rhombohedral Al4C3 [R-3m] was studied in SevenNet-0 (machine-learned potential), where its average volume per atom equals 12 A^3/atom. Measurements on it find a volume of 11.42 Å³/atom (diffraction). Within r2SCAN, Al3 La2 Ni4 Si1 [P-4m2] is found to have a theoretical energy gap of 0.0 eV.